First-principles data

At the DD-r2SCANH level, a neutral V_Mg center in BaMgSiS4 (P2_1/m) (28-atom cell) shows a calculated largest gap near EF of 4.099 eV and a calculated HOMO-LUMO energy gap ΔEHL of 4.099 eV.

At the vdW-DF-cx level, Sr substituting for In in chalcopyrite CuInS2 (I-42d) (1 in 8) shows a calculated largest gap near EF of 0.369 eV and a calculated HOMO-LUMO energy gap ΔEHL of 0.000 eV. In the lab, undoped CuInS2 (chalcopyrite, I-42d) shows a band gap of 1.53 eV (single crystal, 300 K, spectroscopic ellipsometry).

At the DFT-HSE06 level, an Al_Zn center in PbZn3S4 (P-43m) (1 in 12) shows a calculated largest gap near EF of 1.451 eV and a calculated HOMO-LUMO energy gap ΔEHL of 0.000 eV.

According to M08-HX, a Te_Se center (site 1 of 3) in Si2SSe3 (Cm) (1 in 24) has a calculated largest gap near EF of 5.265 eV and a calculated HOMO-LUMO energy gap ΔEHL of 5.265 eV.

According to DFT-HSE06, a neutral H_i center in antifluorite sodium selenide (24-atom cell) has a calculated largest gap near EF of 1.452 eV, a calculated HOMO-LUMO energy gap ΔEHL of 1.452 eV, a total magnetization of the cell of 1 μ_B and a maximum site-projected spin moment of 0.221 μ_B.

According to DSH, InAlN2 (Pmn21) has a calculated largest gap near EF of 2.640 eV and a calculated HOMO-LUMO energy gap ΔEHL of 2.640 eV. Experiment gives Al0.5In0.5N (alloy, wurtzite, P63mc) an optical gap of 2.56 eV (film, sputtered on sapphire, degenerate n-type 10^20-10^21 cm-3, Burstein-Moss shifted).

According to AK13, Hf3Ni4As4 (Fmm2) has a calculated largest gap near EF of 0.626 eV and a calculated HOMO-LUMO energy gap ΔEHL of 0.626 eV.

At the DD-r2SCANH level, a neutral Li_i center in GdSF (gadolinium fluorosulfide) (P4/nmm) (24-atom cell) (remark: doubtful: the run may have ended in a false, metastable or unconverged electronic or spin state) shows a calculated largest gap near EF of 1.971 eV, a calculated HOMO-LUMO energy gap ΔEHL of 0.000 eV and a total magnetization of the cell of 56 μ_B. Measurements on undoped GdSF (P4/nmm) find a band gap of 2.53 eV (optical absorption edge).

At the DD-PBE0 level, alpha-KLuW shows a calculated largest gap near EF of 5.745 eV and a calculated HOMO-LUMO energy gap ΔEHL of 5.745 eV.

At the DFT-HSE06 level, a Sb_S center (next to 1 Be and 3 Zn) in BeCdZn2S4 (R3m) (1 in 16) (remark: doubtful: a missing or small moment may come from starting with too little spin, or none) shows a calculated largest gap near EF of 1.525 eV, a calculated HOMO-LUMO energy gap ΔEHL of 0.000 eV, a total magnetization of the cell of 0.000 μ_B and a maximum site-projected spin moment of 0.000 μ_B.

At the PBE0 level, Sb substituting for Zn (site 1 of 4) in HgZn4S2Te3 (Cm) (1 in 12) shows a calculated largest gap near EF of 0.738 eV, a calculated HOMO-LUMO energy gap ΔEHL of 0.000 eV, a total magnetization of the cell of 1 μ_B and a maximum site-projected spin moment of 0.292 μ_B.

At the DFT-HSE06 level, a Si_Ga center in ScGaAl2N4 (Cmmm) (1 in 4) (remark: doubtful) shows a calculated largest gap near EF of 2.712 eV, a total magnetization of the cell of 0.250 μ_B and a maximum site-projected spin moment of 0.094 μ_B.

At the DFT-r2SCAN level, a Ga_Sn center in Rb2SnAs2 (Ibam) (25% Ga) (remark: doubtful: the cells may be in different spin or electronic states, so their differences needn't come from the stated change) shows a calculated largest gap near EF of 1.281 eV and a calculated HOMO-LUMO energy gap ΔEHL of 0.000 eV.

At the DFT-HSE06 level, a neutral Sn vacancy in Mg3CdSn2O8 (C2/m) (28-atom cell) shows a calculated largest gap near EF of 1.269 eV, a calculated HOMO-LUMO energy gap ΔEHL of 0.000 eV, a total magnetization of the cell of 4 μ_B and a maximum site-projected spin moment of 0.802 μ_B.

At the DFT-PBEsol level, Mg3Cd3S4Te2 (Pm) shows a calculated largest gap near EF of 0.944 eV and a calculated HOMO-LUMO energy gap ΔEHL of 0.944 eV.

According to RS-DDH, an O_Cl center (2-fold site) in MgTl2Cl4 (C2/m) (5% O) (remark: doubtful) has a calculated largest gap near EF of 2.452 eV.

At the DFT-HSE06 level, a Ni_Al center (6-fold site) in Al2SiO5 (Pnnm) (1 in 8) shows a calculated largest gap near EF of 2.966 eV, a calculated HOMO-LUMO energy gap ΔEHL of 2.966 eV, a total magnetization of the cell of 1 μ_B and a maximum site-projected spin moment of 0.929 μ_B. Measurements on undoped Al2SiO5 (andalusite, Pnnm) find a band gap of 9.2 eV (300 K, normal-incidence specular reflectance).

At the optB86b-vdW level, Ga2BP3 (Cm) shows a calculated largest gap near EF of 0.846 eV and a calculated HOMO-LUMO energy gap ΔEHL of 0.846 eV.

At the DFT (LDA) level, an As_Se center in Ba3SeF3 (R-3) (1 in 4) shows a calculated largest gap near EF of 0.612 eV and a calculated HOMO-LUMO energy gap ΔEHL of 0.000 eV.

According to DFT-HSE06, a neutral V_Te center in BeZnTe2 (P-4m2) (32-atom cell) has a calculated largest gap near EF of 2.535 eV and a calculated HOMO-LUMO energy gap ΔEHL of 2.535 eV.

At the DFT-PBEsol level, a neutral Ga vacancy (site 1 of 5) in InGa5P4As2 (Pm) (24-atom cell) shows a calculated largest gap near EF of 0.726 eV and a calculated HOMO-LUMO energy gap ΔEHL of 0.000 eV.

At the SCAN+rVV10 level, Na2CdGeSe4 (I-4) shows a calculated largest gap near EF of 1.910 eV and a calculated HOMO-LUMO energy gap ΔEHL of 1.910 eV.

According to HSE12s, an Ag_Mg center in MgHgSi2P4 (I-4) (1 in 8) has a calculated largest gap near EF of 1.488 eV, a total magnetization of the cell of 1 μ_B and a maximum site-projected spin moment of 0.126 μ_B.

At the DFT-HSE06 level, an As_Ge center (site 1 of 5) in Ge5Si7 (Pm) (1 in 10) shows a calculated largest gap near EF of 0.828 eV and a calculated HOMO-LUMO energy gap ΔEHL of 0.000 eV.

According to M06-2X, a La_Ac center in Li2AcBS4 (I-42m) (1 in 4) has a calculated largest gap near EF of 5.141 eV and a calculated HOMO-LUMO energy gap ΔEHL of 5.141 eV.

According to r2SCAN+rVV10, a Cr_Mn center in Sr2MnS2F2 (P-4m2) (1 in 4) has a calculated largest gap near EF of 1.368 eV and a calculated HOMO-LUMO energy gap ΔEHL of 0.488 eV.

At the evGW@r2SCAN level, Ca4Te3Se (Pm-3m) shows a calculated largest gap near EF of 3.247 eV and a calculated HOMO-LUMO energy gap ΔEHL of 3.247 eV.

According to DFT-HSE06, Sn substituting for Ga (site 4 of 4) in In3Ga4P7 (R3m) (1 in 12) (remark: doubtful: the run may have ended in a false, metastable or unconverged electronic or spin state) has a calculated largest gap near EF of 0.964 eV.

According to DSH, Sr3YRhO6 (R-3c) has a calculated largest gap near EF of 5.753 eV and a calculated HOMO-LUMO energy gap ΔEHL of 5.753 eV.

According to WC, a Ga_Si center in thortveitite-type indium disilicate (1 in 8) has a calculated largest gap near EF of 2.221 eV and a calculated HOMO-LUMO energy gap ΔEHL of 0.314 eV.

At the RS-DDH level, La2GeMoO8 (I-4) shows a calculated largest gap near EF of 4.553 eV and a calculated HOMO-LUMO energy gap ΔEHL of 4.553 eV.

According to DFT-HSE06, a S_O center (site 4 of 4) in Zn3Ta2O8 (C2/c) (1 in 16) has a calculated largest gap near EF of 4.131 eV and a calculated HOMO-LUMO energy gap ΔEHL of 4.131 eV. Experiment gives undoped Zn3Ta2O8 (C2/c) a band gap of 4.5 eV (powder, UV-Vis diffuse reflectance).